Computed values

- NiAgCu2 (space group P2/m): PET-OMat-S (machine-learned potential) bulk elastic modulus 142 GPa
- rhombohedral Pd3Cu3Ge2 (space group R-3m), P = 4 GPa: MACE-MPA-0 (machine-learned potential) volume 14 Å³/atom
- SnSi3 (space group P-4m2), +2.4% shear strain between [001] and [100]: GW (G0W0 from PBE) calculated E_g 0.5 eV
- monoclinic Rb4Si2GeCS2 (space group Cm), ε_[100] = +2.4%, uniaxial: PBE effective mass of electrons 0.25 m_0
- orthorhombic SrY (space group Cmmm): PBE (remark: doubtful) density of states within about 0.4 eV of the Fermi energy 1.653 states/eV per atom
- GeSi4C4Sn (space group Imm2), +3% biaxial strain in the (001) plane: PBEsol (remark: doubtful) E_strain 16.58 meV atom⁻¹
- Cd2SSe (space group R-3m), +1.6% biaxial strain in the (0001) plane, other dimensions held: PBE average distance from each atom to its closest neighbor 2.825 Å, shortest Se nearest-neighbour distance 2.878 Å, maximum distance from Se to its first-shell neighbors 2.878 Å
- orthorhombic Sc2In3AlN6 (space group Fmmm), Fmmm ordering, 67% unlike pairs: RPBE (remark: doubtful: it includes the strain energy of another functional's geometry) energy relative to the ordered Pmmm structure -4.062 meV atom⁻¹
- PbVGe2 (space group P4/mmm): PBEsol formation energy per atom 0.5 eV per atom
- rhombohedral SnSi5C6 (space group R3), biaxially strained by +1.6% in the (0001) plane, cell otherwise fixed: PBEsol calculated E_g 2.4 eV
- tetragonal ordered Hf0.5Zr0.5O2 (space group P-4m2), (001) biaxial strain, ε = +0.5%: PBEsol E_strain 0.868 meV atom⁻¹, half-trace of the in-plane stress tensor (compression negative) 2.920 GPa
- InYO3 (space group P3m1): MACE-MPA-0+D3(BJ) (machine-learned potential) volume 13 Å³/atom [observed: InYO3 (P63cm): volume = 13.86 Å³/atom (diffraction)]
- cubic SrSnNbTiO6 (space group F-43m), P = 7.5 GPa: CHGNet 0.3.0 (machine-learned potential) volume 13 Å³/atom
- platinum (Pt), biaxially strained by +1.6% in the (001) plane, cell otherwise fixed: PBEsol density of states within about 0.2 eV of the Fermi energy 1.866 states/eV per atom, Fermi velocity averaged over the Fermi surface 4.121 10⁵ m/s, E_strain 13.40 meV atom⁻¹, half-trace of the in-plane stress tensor (compression negative) 8.767 GPa
- GST-124 (GeSb2Te4), free-standing 2D crystal: rev-vdW-DF2 (remark: doubtful) CBM depth below vacuum 4.5 eV
- orthorhombic BC2N (space group Pmm2), +4.5% strain along the [010] axis, no transverse cell relaxation: PBE static relative permittivity 8
- Fe3CoB4 (space group Imm2): PBEsol volume 8 Å³/atom
- antifluorite dilithium oxide, (111) biaxial strain, ε = -1.6%: rigid-ion Morse (force field) E_strain 3.241 meV atom⁻¹, half-trace of the in-plane stress tensor (compression negative) -4.038 GPa
- tetragonal ordered In0.5Ga0.5N (space group P-4m2): HSE06 calculated direct gap E_g,dir 1.441 eV [observed: In0.5Ga0.5N (alloy, wurtzite, P63mc): band gap = 1.75 eV (film, 295 K, optical absorption)]
- cubic dibarium silicide (Ba2Si) (space group Fm-3m), (001) biaxial strain, ε = -1.5%: PBEsol E_strain 3.401 meV atom⁻¹, half-trace of the in-plane stress tensor (compression negative) -0.868 GPa
- orthorhombic ZrTiGe2S8 (space group Immm): PBEsol density of states within about 0.4 eV of the Fermi energy 0.238 states/eV per atom
- cubic YLu3Ni4Sb4 (space group P-43m): r²SCAN lattice constant a 6.252 Å, density ρ 9.077 g/cc, average distance from each atom to its closest neighbor 2.699 Å, shortest Lu nearest-neighbour distance 2.699 Å, maximum distance from Lu to its first-shell neighbors 2.699 Å
- In8P3As5 (space group Pm), -1% biaxial strain in the (001) plane: r²SCAN maximum distance from As to its first-shell neighbors 2.643 Å, out-of-plane strain normal to (001) 0.592 %
- aluminium antimonide (AlSb), -2.4% strain along the [110] axis, no transverse cell relaxation: PBEsol average distance from each atom to its closest neighbor 2.638 Å, shortest Al nearest-neighbour distance 2.638 Å, maximum distance from Al to its first-shell neighbors 2.652 Å
- Ga2CS (space group P3m1), +2% biaxial strain in the (0001) plane: PBE (remark: doubtful) calculated direct gap E_g,dir 0.939 eV
- Ge4S3Se5 (space group C2), +2% biaxial strain in the (001) plane, other dimensions held: LDA (remark: doubtful) directionally averaged hole effective mass (harmonic mean) 1.668 m_0
- zinc monoselenide (ZnSe), (111) biaxial strain, ε = +2%: PBE (remark: doubtful) static relative permittivity 11 [observed: unstrained ZnSe (F-43m): static permittivity = 9.1 (unclamped)]
- L12 TiPt3 (space group Pm-3m), (001) biaxial strain, ε = +2.4%: r²SCAN density of states within about 0.2 eV of the Fermi energy 0.384 states/eV per atom, Fermi velocity averaged over the Fermi surface 2.867 10⁵ m/s, E_strain 17.56 meV atom⁻¹, half-trace of the in-plane stress tensor (compression negative) 7.578 GPa
- K3Ta2NbO9 (space group P4/mmm): r²SCAN Hill-averaged shear modulus G_H 131.9 GPa, E_Hill 325.7 GPa, C11 449.5 GPa, C12 82.19 GPa, C13 82.12 GPa
- monoclinic InBAsSb (space group Pm): LDA density of states within about 0.2 eV of the Fermi energy 0.325 states/eV per atom
- beta-strontium disilicide: PBEsol volume 22 Å³/atom [observed: volume = 22.63 Å³/atom (diffraction)]
- cubic perovskite lead hafnium oxide: PW91 calculated direct gap E_g,dir 2.444 eV [observed: PbHfO3 (perovskite, Pbam): band gap = 3.4 eV (optical measurement)]